Computed values

compound; symmetry; system; method; remark; result; experimental value
RbAu3PI; P3m1; -; DFT-PBEsol; -; volume 31.0 Å^3/atom; -
NiCo2S4; C2/m; -; r²SCAN+rVV10; -; near-Fermi-level density of states (DOS, window half-width ≈ 0.2 eV) 0.477 states/eV per atom; -
Ba2ZrSnO6; P4/mmm; -; DFT-PBE; without LO-TO splitting; top zone-centre optical mode 680 cm-1; -
Fe2NCl; P3m1; with the lattice vectors of Co2NCl; RPBE; -; "near-Fermi-level density of states (DOS, window half-width ≈ 0.2 eV) 0.461 states/eV per atom; Fermi-surface average of vF 2.648 10⁵ m/s; spin polarisation near the Fermi level 10.43 %; maximum local spin moment 2.901 μ_B"; -
CdPb5O6; -; two-dimensional crystal, uniaxially strained in-plane by +1%, normal to a shortest lattice vector, remaining dimensions unchanged; DFT-PBEsol; -; electron affinity (EA) 2.27 eV; -
Cu2Ti3TeP6O24; R3; -3% biaxial strain in the (0001) plane; PBE0+D3(BJ); -; calculated minimum vertical band gap 2.988 eV; -
La2FeTiO6; P4/mmm; at 1.5 GPa; AM05; -; "near-Fermi-level density of states (DOS, window half-width ≈ 0.2 eV) 0.282 states/eV per atom; spin polarisation near the Fermi level -67.59 %; maximum local spin moment 3.130 μ_B"; -
rutile-type silica; -; -; GW (G₀W₀@LDA); -; calculated minimum vertical band gap 8.039 eV; optical gap 8.75 eV (single crystal, 290 K, optical absorption threshold)
bismuth scandate; R3m; -; DFT (r2SCAN); -; formation energy per atom -2.56 eV/atom; -
Sn2PbSi; R3m; -; rev-vdW-DF2; -; "near-Fermi-level density of states (DOS, window half-width ≈ 0.2 eV) 0.178 states/eV per atom; Fermi-surface average of vF 6.020 10⁵ m/s"; -
BaAg3Ga4; P4/mmm; -; PET-OMat-S (machine-learned potential); -; B0 50 GPa; -
SiV2MoO10; -; sheet, +3% uniaxial strain in its plane, at right angles to a shortest lattice vector; DFT-PBEsol; -; "energy difference ΔE with respect to the unstrained lattice 2.358 meV atom⁻¹; uniaxial stress (tension positive) 1.206 N/m"; -